DFT results

formula, space group, system, functional, remark, calculated band gap [eV], measured
Hf4Mo, I4/m, -, HSE06, -, 0.0, -
cadmoselite (cadmium selenide), -, -, HSE06, -, 1.6, "band gap = 1.74 eV (α, 298 K)"
MoAl₂Cu, Pmmm, -, r²SCAN, -, 0.0, -
TiGe, P4/mmm, -, OFR2, -, 0.0, -
MgAl₂Se₄, R-3m, -, rev-vdW-DF2, -, 1.0, -
Ti2Pd, P4/nmm, -, HSE06, -, 0.0, -
CaMgO₂ (calcium magnesium oxide), P4/nmm, -, r²SCAN+rVV10, -, 3.6, -
Sr2MnO3, C2/m, -, HSE06, -, 0.0, -
TiV₃Mo₂C₃, P3m1, -, HSE06, -, 0.0, -
wurtzite CdS, P63mc, -, vdW-DF-cx, -, 1.3, band gap = 2.42 eV (bulk)
LiCa2BiO, P4/mmm, -, HSE06, -, 1.0, -
ordered InP₀.₅As₀.₅, C2/m, -, HSE06, -, 0.0, -
Sc₄P₃N, Pm-3m, -, HSE06, -, 0.0, -
YPt₅As, P4/mmm, -, AM05, -, 0.0, -
SrH₂ (strontium hydride), Fm-3m, -, GLLB-SC, -, 3.3, -
ordered Sr₂Zn₀.₅Cd₀.₅Bi₂, Cm, -, LDA, doubtful: the gap is so narrow that the bands may be crossed or inverted, 0.0, -
Mg3BN3, P63/m, -, DD-r²SCANH, -, 4.0, -
Li₂O (lithium oxide), P4₂/mnm, -, TASK, -, 5.7, Li2O (Fm-3m): optical gap = 6.6 eV (optical absorption)
Nb₂Pt, I4/mcm, "(001) biaxial strain, ε = -1.6%", GGA-PBEsol, -, 0.0, "unstrained Nb2Pt (P42/mnm): band gap = 0 eV (a metal, no gap)"
In₃Al₄As₇, R3m, -, BLYP, -, 0.6, -
AcF2I, P-3m1, -1.6% uniaxial strain along [1-100], HSE06+D3(BJ), -, 5.3, -
ordered Zn₀.₂₅Cd₀.₅Hg₀.₂₅S₀.₇₅Se₀.₂₅, Pm, -, MS0, -, 0.8, -
Sc₃WO, Pm-3m, constrained to the Sc₃NbO lattice, N12-SX, -, 0.0, -
Zr₂AgAl, P4/mmm, +0.5% [110] uniaxial strain, r²SCAN+SOC, -, 0.0, -